{"formula": "CoPtCu2", "sg": "Pmmm, #47", "xc": "r2SCAN meta-GGA", "remark": "doubtful: it includes the strain energy of another functional's geometry", "ΔH_f [eV per atom]": 0.02}
{"formula": "InAlO3", "sg": "P63/mmc", "case": "-0.5% biaxial strain in the (0001) plane", "xc": "PET-MAD-S 1.6 (machine-learned potential)", "strain energy per atom [meV per atom]": 0.609, "average in-plane stress (tensile positive) [GPa]": -1.815}
{"formula": "NbVMoO8", "sg": "Cm, #8", "case": "-1% uniaxial deformation along [001]", "xc": "r2SCAN meta-GGA", "mean atomic volume [Å^3/atom]": 13.4}
{"formula": "Ge2InSbTe5", "sg": "P-3m1, #164", "case": "+2.4% biaxial strain parallel to (0001)", "xc": "DFT-LDA", "density of states within about 0.4 eV of the Fermi energy [states/eV per atom]": 0.262}
{"formula": "TiReSi", "sg": "P-62m, #189", "case": "ε = +3% along [0001], all other strain components zero", "xc": "r2SCAN meta-GGA", "density of states within about 0.2 eV of the Fermi energy [states/eV per atom]": 0.242, "strain energy per atom [meV per atom]": 13.38, "uniaxial stress (tension positive) [GPa]": 9.640}
{"formula": "SnS2", "sg": "P63/mmc, #194", "xc": "optB88-vdW", "remark": "doubtful", "density of states within about 0.2 eV of the Fermi energy [states/eV per atom]": 0.173}
{"formula": "Hf2CN", "sg": "R-3m, #166", "case": "+1% uniaxial deformation along [0001]", "xc": "vdW-DF-cx", "density of states within about 0.2 eV of the Fermi energy [states/eV per atom]": 0.221, "mean magnitude of the group velocity on the Fermi surface [10⁵ m/s]": 9.263}
{"formula": "Zr4Al2CN", "sg": "P312, #149", "xc": "PET-OMat-S (machine-learned potential)", "Hill shear modulus [GPa]": 84.61, "VRH Young's modulus [GPa]": 206.8, "frequency of the highest optical mode at Γ in the computed cell [cm-1]": 581.1, "relative energy vs. P-3m1 ordering [meV per atom]": -17.45}
{"formula": "InI", "case": "two-dimensional crystal", "xc": "DFT (PBE)", "hole effective mass (harmonic mean over directions) [m_0]": 0.288, "average in-plane Young's modulus of the sheet [N/m]": 13.16}
{"formula": "zinc-blende InN", "case": "+3% biaxial strain parallel to (111)", "xc": "GFN1-xTB (tight binding)", "strain energy per atom [meV per atom]": 12.25, "average in-plane stress (tensile positive) [GPa]": 3.740}
{"formula": "ordered Sn0.125Ge0.125Si0.75", "sg": "P-42m, #111", "case": "at 3 gigapascals", "xc": "DFT (PBEsol)", "volume strain ε_V [%]": -3.392}
{"formula": "TiPdZn2", "sg": "Fm-3m, #225", "case": "ε = +2.4% along [110], all other strain components zero", "xc": "DFT (PBEsol)", "calculated electronic band gap [eV]": 0.00}
{"formula": "TaAs", "sg": "I41md, #109", "xc": "SevenNet-0 (machine-learned potential)", "bulk modulus [GPa]": 161}
{"formula": "PtPd3Ge2Si2", "sg": "Pm", "xc": "DFT (PBEsol)", "mean atomic volume [Å^3/atom]": 15.3}
{"formula": "smithsonite (ZnCO3)", "sg": "R-3c, #167", "case": "-1.5% biaxial strain parallel to (10-10)", "xc": "DFT (PBE)", "hole effective mass (harmonic mean over directions) [m_0]": 1.668, "strain energy per atom [meV per atom]": 2.906, "average in-plane stress (tensile positive) [GPa]": -2.990}
{"formula": "NiAl3", "sg": "R-3m, #166", "xc": "r2SCAN meta-GGA", "mean atomic volume [Å^3/atom]": 14.1}
{"formula": "18H-SiC", "sg": "P3m1", "case": "-2% biaxial strain in the (11-20) plane", "observed": "unstrained SiC (19H, P3m1): a = 3.079, c = 47.85 Å; unstrained SiC (phase not stated): density 3.2 g/cm³ (fiber)", "xc": "DFT (PBEsol)", "unit cell dimension a [Å]": 3.040, "lattice constant c [Å]": 44.45, "ρ_calc [g/cc]": 3.322, "mean nearest-neighbour (NN) spacing [Å]": 1.860, "shortest Si–X distance (X in the first shell) [Å]": 1.859, "longest Si–X distance (X = first-shell neighbor) [Å]": 1.875}
{"formula": "ordered Hf0.25Zr0.75O2", "sg": "Amm2, #38", "xc": "DFT-LDA", "remark": "doubtful: it includes the strain energy of another functional's geometry", "ΔH_f [eV per atom]": -3.96}
{"formula": "ordered Sn0.5Si0.5O2", "sg": "I-4, #82", "xc": "DFT (PBEsol)", "remark": "doubtful", "hole effective mass (harmonic mean over directions) [m_0]": 4.945}
{"formula": "BaPSe3", "sg": "P21/c, #14", "xc": "MACE-MPA-0 (machine-learned potential)", "ΔH_f [eV per atom]": -1.03}
{"formula": "kagome LuMn6Sn6", "sg": "P6/mmm, #191", "case": "alternating spin-up and spin-down (10-11) planes", "observed": "LuMn6Sn6 (P6/mmm): ordered moment 2.15 μB (for Mn, 2 K, neutron diffraction)", "xc": "DFT (PBEsol)", "density of states within about 0.4 eV of the Fermi energy [states/eV per atom]": 0.883, "maximum spin magnetic moment on a single atom [Bohr magnetons]": 2.968}
{"formula": "CdHg2Zn3Te6", "sg": "Cm, #8", "xc": "DFT (PBEsol)", "unit cell dimension a [Å]": 23.14, "unit-cell edge length b [Å]": 4.430, "lattice constant c [Å]": 7.284, "ρ_calc [g/cc]": 6.563, "mean nearest-neighbour (NN) spacing [Å]": 2.688, "conventional unit cell angle β [°]": 90.03}
{"formula": "Ru2Co3Ni3", "sg": "P-4m2, #115", "xc": "SevenNet-l3i5 (machine-learned potential)", "ΔH_f [eV per atom]": 0.11}
{"formula": "TlGeI3", "sg": "Pm-3m, #221", "xc": "DFT (PBEsol)", "lowest q = 0 optical phonon frequency ν_opt (minus sign if imaginary) [cm-1]": -35.19}